Simulation summary

According to hybrid DFT (HSE06), Ba3Ge4Ta6O26 (P-62m) has a calculated electronic band gap of 4.56 eV.
According to DFT (r2SCAN), the Re2N(0001) surface (P6_3/mmc) has a surface energy per unit area of 1.18 J/m².
At the the study of a defect (r2SCAN, against HSE06's band edges) level, Rh on Si's site in 8H-SiC (P63mc) shows a ΔEf of the defect at midgap under optimal growth conditions for its formation of 4.47 eV.
At the RPA, on RPBE's structures level, the NdCo2B2(001) surface (I4/mmm) shows an adsorption energy of CO in the random phase approximation of -1.22 eV.
According to a search for surface states (r2SCAN), CdGaSbTe (Pmn2_1) has a calculated in-gap extent of unoccupied surface states below the bulk CBM of 0.00 eV, a calculated extent of occupied surface states into the band gap of 0.01 eV and a calculated portion of the bandgap spanned by surface states of 0.01 eV.
At the r2SCAN+rVV10 level, Sb3AsTe3 (R-3m) shows a heat of formation of -0.07 eV atom⁻¹.
According to hybrid DFT (HSE06), NbIBr3 (Immm) has a calculated electronic band gap of 1.71 eV.
At the DFT (r2SCAN) level, Ba7Sr8BiO2(O2)15 (P1) shows a volume of 15.7 Å³ per atom.
At the r2SCAN+rVV10 level, the Sr3Al3N5(21-2) surface (P-1) shows a surface energy per unit area of 1.35 J/m².
At the hybrid DFT (HSE06) level, Ca7TeBr12 (R-3) shows a calculated electronic band gap of 4.95 eV.
At the DFT (r2SCAN) level, the Sc2Ni3Ru(10-10) surface (P6_3/mmc) shows a surface energy per unit area of 1.88 J/m².
According to DFT (r2SCAN), Ag2P2O7 (C2/m) has a crystallographic density Dx of 4.65 g/cm^3, a decomposition energy (negative if stable) of 9 meV atom⁻¹ and an energy of cohesion of 4.51 eV atom⁻¹.
At the DFT (r2SCAN) level, the (510) surface of Fe3CoGa (Cm) shows a surface energy per unit area of 2.13 J/m².
At the hybrid DFT (HSE06) level, Cu8Sn3GeS12 (P1) shows a crystallographic density Dx of 4.59 g/cm^3 and a decomposition energy (negative if stable) of 3 meV atom⁻¹.
At the a fit to the RPA's screening (on r2SCAN's bands) level, stannite CuZn2GaSe4 (I-42m) shows a screening parameter μ of 1.23 Å⁻¹.
At the r2SCAN+rVV10, against HSE06's band edges level, an interstitial chlorine atom (Cl(i)) in AuO (C2/m) shows a position of the defect's donor level below E_CBM of 0.17 eV and a min(ET − EV, EC − ET) for the deepest defect level of 0.17 eV.
According to DFT (r2SCAN), hcp holmium (remark: 4f moments left out; the magnetic order is undecided) has a maximum on-site magnetic moment of 0.34 Bohr magnetons, a μ_0M_s of 0.22 T, an abs((N_↑ − N_↓)/(N_↑ + N_↓)) at EF of 1 % and a ferromagnetic stabilization energy relative to the lowest competing magnetic order of 4 meV per magnetic atom. In the lab, Ho (P63/mmc) shows an ordered moment of 9.5 μB (hexagonal, for Ho, neutron diffraction) and a saturation magnetisation of 3.87 T.
At the DFT (r2SCAN) level, Ta2Ru3Pd3 (Pmmm) shows a calculated electronic band gap of 0.00 eV.
According to the study of a defect (r2SCAN, against HSE06's band edges), interstitial H in HgCdSeS (R3m) has a ΔEf of the defect at midgap under optimal growth conditions for its formation of 0.66 eV.
At the r2SCAN+rVV10 level, Ag2ZnSiTeSe3 (Cm) shows a crystallographic density Dx of 5.59 g/cm^3, a decomposition energy (negative if stable) of 86 meV atom⁻¹ and an energy of cohesion of 3.27 eV atom⁻¹.
At the DFT (r2SCAN) level, Pt5SiSb (P4/mmm) shows a crystallographic density Dx of 16.55 g/cm^3, a decomposition energy (negative if stable) of 58 meV atom⁻¹, an energy of cohesion of 5.53 eV atom⁻¹ and a DOS at EF of 0.43 per eV per atom.
At the r2SCAN+rVV10 level, Fe4AlGe (C2/m) shows a crystallographic density Dx of 7.27 g/cm^3, a decomposition energy (negative if stable) of 36 meV atom⁻¹, an energy of cohesion of 4.70 eV atom⁻¹ and a DOS at EF of 0.42 per eV per atom.
At the r2SCANh level, Ca7SnTa12O38 (R3) shows a heat of formation of -3.11 eV atom⁻¹.
At the DFT (r2SCAN) level, a neutral N vacancy in ScTi2N3 (C2/m) (N-rich) shows a formation energy E_f of 3.52 eV.
At the r2SCAN+rVV10 level, Ca2Cd3Se5 (I-4m2) shows a volume of 30.9 Å³ per atom.
At the DFT (r2SCAN) level, the (100) surface of Cu2BeSiTe4 (I-4) shows a surface energy per unit area of 0.64 J/m².
At the DFT (r2SCAN) level, TcGaSi (P4/nmm) shows a B0 of 202 GPa.
According to r2SCAN+D4, BiO(NO3) (Pcca) has a B0 of 60 GPa.
According to DFT (r2SCAN), the La4SbTe7(112) surface (P-4m2) has a surface energy per unit area of 0.44 J/m².
At the a hydrogen-like model (on r2SCAN+rVV10's band mass) level, interstitial Ga in MgCdZn2Se4 (I-42m) (remark: a hydrogen-like estimate) shows a position of the defect's donor level below E_CBM of 0.03 eV.
At the DFT (r2SCAN) level, the (100) surface of Mo5Mn6Si8 (Pnma) shows a surface energy per unit area of 2.11 J/m².
According to r2SCAN+rVV10, scandium trifluoride (Pm-3m) (ISPIN = 1) has a volume of 16.3 Å³ per atom. Measurements on ScF3 (Pm-3m) find a volume of 16.15 Å³/atom (300 K, diffraction).